{"compound": "strontium hydride chloride (SrHCl)", "space_group": "No. 129", "method": "DFT-r2SCAN", "calculated minimum direct band gap [eV]": 4.41}
{"compound": "indium oxide fluoride (InOF)", "space_group": "No. 70", "method": "DFT-HSE06", "calculated minimum direct band gap [eV]": 3.18}
{"compound": "CuSe3Br", "space_group": "No. 53", "method": "DFT-HSE06", "calculated minimum direct band gap [eV]": 1.97}
{"compound": "InRhV2O8", "space_group": "No. 51", "method": "DFT-HSE06", "calculated minimum direct band gap [eV]": 2.52}
{"compound": "lithium hexahydridoplatinate(IV) (Li2PtH6)", "space_group": "No. 225", "method": "DFT-HSE06", "calculated minimum direct band gap [eV]": 5.64}
{"compound": "PbThV2O8", "space_group": "I-4", "method": "DFT-HSE06", "calculated minimum direct band gap [eV]": 3.75}
{"compound": "Na2BaV4N8", "space_group": "No. 99", "method": "DFT-r2SCAN", "calculated minimum direct band gap [eV]": 0.10}
{"compound": "Pt2O3F2", "space_group": "No. 80", "system": "NSP calculation", "method": "DFT-r2SCAN", "calculated minimum direct band gap [eV]": 1.96}
{"compound": "BaBe2O3", "space_group": "No. 146", "method": "DFT-HSE06", "calculated minimum direct band gap [eV]": 5.15}
{"compound": "LiGe2N3", "space_group": "No. 36", "method": "DFT-HSE06", "calculated minimum direct band gap [eV]": 4.38, "observed": "band gap = 4.16 eV"}
{"compound": "ThNAt", "space_group": "No. 129", "method": "DFT-HSE06", "calculated minimum direct band gap [eV]": 3.57}
{"compound": "sodium hydride (NaH)", "space_group": "No. 225", "method": "DFT-HSE06", "calculated minimum direct band gap [eV]": 5.81}
{"compound": "Li3CuTe2", "space_group": "Ibam", "method": "DFT-HSE06", "calculated minimum direct band gap [eV]": 2.61}
{"compound": "CoAl3O6", "space_group": "Pc", "method": "DFT-HSE06", "calculated minimum direct band gap [eV]": 4.16}
{"compound": "1T-SnSe2", "space_group": "P-3m1", "method": "optB86b-vdW", "calculated minimum direct band gap [eV]": 0.76, "observed": "smallest direct gap = 1.97 eV (CdI2 type, single crystal, 77 K, allowed direct transitions, optical absorption edge)"}
{"compound": "Nd2P2SeS", "space_group": "No. 2", "method": "DFT-HSE06", "remark": "4f levels left out", "calculated minimum direct band gap [eV]": 1.27}